DFT-r2SCAN gives monoclinic Mg2HfZr4TiN8 (space group C2/m) a net magnetic moment of 0.00 μB per atom.

DFT-PBEsol gives Th2Ru2In (space group Cmmm) a formation energy of -0.46 eV per atom.

DFT-HSE06 predicts that rhombohedral C60 polymer (carbon) (space group R-3m) has a theoretical least direct gap of 1.45 eV. In the lab, C (diamond) shows a smallest direct gap of 7.3 eV (E0' transition).

DFT-HSE06 predicts that tetragonal strontium gallium oxide Sr12Ga14O33 (space group I-4) has a net magnetic moment of 0.00 μB per atom.

the study of adsorption in HSE06+D4 (starting from r²SCAN's structures) predicts that the (001) face of orthorhombic CuCdGeO4 (space group Imma) (slab: large) has an adsorption energy of OH by HSE06+D4 of 0.66 eV.

DFT-PBEsol gives orthorhombic lanthanum rhodium palladium phosphide LaRhPdP (space group Cmcm) a net magnetic moment of 0.00 μB per atom.

DFT-r2SCAN predicts that the (01-12) face of rhombohedral RhF3 (rhodium(III) fluoride) (space group R-3c) has a surface energy of 1.06 J/m².

DFT-r2SCAN gives the (102) face of monoclinic lithium silver telluride Li3Ag9Te2 (space group P21/m) a surface energy of 0.62 J/m².

DFT-r2SCAN gives orthorhombic cobalt palladium germanide CoPdGe2 (space group Pmc21) a net magnetic moment of 0.00 μB per atom.

DFT-HSE06 gives Cu2Ga2Si3P4S4 (space group P-4) a formation energy of -0.49 eV per atom.

r²SCAN+rVV10 predicts that tetragonal CsIn4As3Se2 (space group P-4m2) (elements: metals) has an energy of the cheapest swap of two unlike atoms of 2.98 eV.

DFT-r2SCAN predicts that orthorhombic cesium barium fluoride CsBaF3 (space group Pnma) has a density of 4.41 g/cm³, an energy above competing phases of 56 meV/atom and a cohesive energy of 4.67 eV/atom.

r²SCAN+rVV10 predicts that CdI2-type stannic selenide has a density of 5.82 g/cm³, an energy above competing phases of -67 meV/atom and a cohesive energy of 3.40 eV/atom. As measured, it has a density of 6.01 g/cm³ (trigonal) and a cohesive energy of 3.03 eV per atom (heats of formation).

DFT-r2SCAN predicts that cubic intermetallic Zr3Au4Sn4 (space group P-43m) has a volume of 24.3 Å³ per atom.

DFT-r2SCAN predicts that orthorhombic intermetallic Mg2Ag3Ga (space group Cmmm) has a density of 7.00 g/cm³, an energy above competing phases of 23 meV/atom, a cohesive energy of 2.61 eV/atom and a states at Fermi level of 0.26 per eV per atom.

DFT-r2SCAN gives tetragonal copper molybdenum telluride Cu2MoTe4 (space group I-42m) a bulk modulus of 20 GPa.

DFT-r2SCAN predicts that orthorhombic titanium aluminum carbide Ti6AlC4 (space group Cmcm) has a net magnetic moment of 0.00 μB per atom.

DFT-r2SCAN gives orthorhombic scandium iron germanide ScFeGe (space group Pnma) a formation energy of -0.58 eV per atom.

DFT-HSE06 gives monoclinic Cu2HgGeTeS3 (space group Cm) a theoretical band gap of 0.85 eV.

r²SCAN+rVV10 predicts that Ca2BiI (space group Fd-3m) has a formation energy of -1.36 eV per atom.

derived from a search for surface states (r²SCAN) predicts that monoclinic SnO(SO4) (space group C2/c) has a share of the crystal's semilocal gap that the face keeps of 84 %.

r²SCAN+rVV10 gives Sb (space group Cmce) (no spin) a volume of 31.9 Å³ per atom. When Sb (R-3m) is measured, the volume is 30.21 Å³/atom (299 K, diffraction).

learned potential, on a structure that it relaxed and DFT didn't gives the (001) face of orthorhombic intermetallic Mg3Ag8Be (space group Amm2) an adsorption energy of Cl by a learned potential, on a structure that it relaxed and DFT didn't of -1.86 eV, an adsorption energy of OH by a learned potential, on a structure that it relaxed and DFT didn't of -1.78 eV and an adsorption energy of Cl less that of OH by a learned potential, on a structure that it relaxed and DFT didn't of -0.09 eV.

DFT-r2SCAN gives the (100) face of monoclinic intermetallic Pt2GaAl (space group P21) an adsorption energy of whole CO2 in r2SCAN of -0.13 eV.